Ti3Hf3N8 (Imm2) was studied in GGA-PBE, where its density ρ equals 7.658 g/cc, its nearest-neighbor distance averaged over all atoms equals 2.001 Å, its a-axis length equals 6.126 Å, its length of lattice vector b equals 6.336 Å, its lattice parameter c equals 8.839 Å and its first-shell ⟨d⟩ at the Ti site equals 2.080 Å.
A 2D slab of Ge2SSe (in-plane strain: -1.2%, biaxial) was studied in GGA-PBE, where its conduction band minimum below the vacuum level equals 3.4 eV.
Within MACE-MPA-0 (machine-learned potential), Ca4O5Zn (I4/mmm, no. 139) is found to have a modulus of rigidity (Hill average) of 72.95 GPa, a polycrystalline Young's modulus (Hill) of 179.5 GPa, a c11 of 204.6 GPa, a c12 of 53.91 GPa, a c13 of 67.78 GPa and a c33 of 211.8 GPa.
Within PET-MAD-S 1.6+D3(BJ) (machine-learned potential), Bi3InS3Se3 (R3m, no. 160) (+1% equibiaxial strain in (001)) is found to have a volume per atom of 27 A^3/atom.
Within GGA-PBE, HfNi2Si4Zr (Pm, no. 6) is found to have a density of states N(E) averaged over approximately E_F ± 0.2 eV of 0.279 states/eV per atom.
Within r²SCAN, Li2MnN2 (P-3m1, no. 164) (+1.5% [1-100] uniaxial strain, lateral dimensions fixed) is found to have a highest spin magnetic moment among all atomic sites of 2.700 Bohr magnetons, an E(ε) − E(0) of 2.031 meV per atom and a longitudinal stress in uniaxial tension (+) or compression (−) of 5.168 GPa.
Within GGA-PBE, MgSe2Zn (R-3m, no. 166) (+2% [0001] uniaxial strain, lateral dimensions fixed) is found to have a calculated E_g (direct) of 0.580 eV.
CoNiSi4 (R-3m, no. 166) (-1% equibiaxial strain in (0001)) was studied in r²SCAN, where its volume per atom equals 12 A^3/atom.
Hf3N4Ti (R-3m, no. 166) (+2% equibiaxial strain in (0001)) was studied in optB88-vdW, where its calculated energy gap equals 0.0 eV.
Within SevenNet-l3i5 (machine-learned potential), Ag2Nb2O3Se3 (R3, no. 146) (under an applied pressure of 8 GPa) is found to have a volume per atom of 17 A^3/atom.
Within DFT-LDA, C4Ge2PbSi5 (R3, no. 146) is found to have a volume per atom of 14 A^3/atom.
Within GGA-PBEsol, MgO2Sn (P2_1/m, no. 11) is found to have a volume per atom of 16 A^3/atom.
rock-salt NSc was studied in GGA-PBE (remark: without LO-TO splitting), where its highest-frequency Γ mode without LO–TO splitting equals 286 cm-1. When NSc (Fm-3m) is measured, the highest zone-centre phonon is 340.7 cm⁻¹ (film, spectroscopic ellipsometry).
Within SevenNet-0 (machine-learned potential), Hf3N5Zr2 (C2/m, no. 12) is found to have a volume per atom of 12 A^3/atom.
Al3Ga5N8 (P3m1, no. 156) (+1% [1-100] uniaxial strain, lateral dimensions fixed) was studied in GGA-PBEsol, where its harmonic mean of the directional hole effective masses equals 0.670 m0, its E(ε) − E(0) equals 1.152 meV per atom and its longitudinal stress in uniaxial tension (+) or compression (−) equals 3.527 GPa.
Within PBE+D3(BJ), Cd5Cu2 (P6_3/mmc, no. 194) (+1.5% axial strain in the [0001] direction) is found to have a volume per atom of 18 A^3/atom.
Ti2HfCN2 (P3m1) (+3% uniaxial strain along [0001]) was studied in GGA-PBE, where its a-axis length equals 3.088 Å, its lattice parameter c equals 15.58 Å, its density ρ equals 8.111 g/cc, its nearest-neighbor distance averaged over all atoms equals 2.185 Å, its shortest center-to-vertex distance in the Ti coordination polyhedron equals 2.154 Å and its maximum first-shell Ti–neighbour separation r_max equals 2.231 Å.
Within GGA-PBEsol, Ti3NbC4 (P-43m) is found to have a density of states N(E) averaged over approximately E_F ± 0.2 eV of 0.397 states/eV per atom.
Within GGA-PBEsol, Ba2LaCu3O7 (Pmmm) (+1.5% biaxial strain in the (001) plane) is found to have a volume per atom of 14 A^3/atom.
Within r²SCAN, BrLiNV (P-6m2, no. 187) is found to have a density of states N(E) averaged over approximately E_F ± 0.2 eV of 0.211 states/eV per atom, a spin polarisation near the Fermi level of 90.74 % and a highest spin magnetic moment among all atomic sites of 1.055 Bohr magnetons.
Within HSE, a 2D slab of S2Ti (in the TiSe2 lattice) is found to have a valence band maximum below the vacuum level of 6.6 eV.
Within GGA-PBEsol, WMoNi2 (Pmm2) (-0.8% biaxial strain in the (100) plane) (remark: doubtful) is found to have a mean Fermi speed of 3.280 10⁵ m/s.
Within CHGNet 0.3.0 (machine-learned potential), GeO6Te2 (P2_1/c, no. 14) (+1% axial strain in the [001] direction) is found to have a volume per atom of 16 A^3/atom. Experimentally, unstrained GeO6Te2 (P21/c) has a volume of 14.81 Å³/atom (293 K, diffraction).
TaVO4 (Cmmm) was studied in vdW-DF2, where its magnetic moment equals 0.3 Bohr magnetons per atom.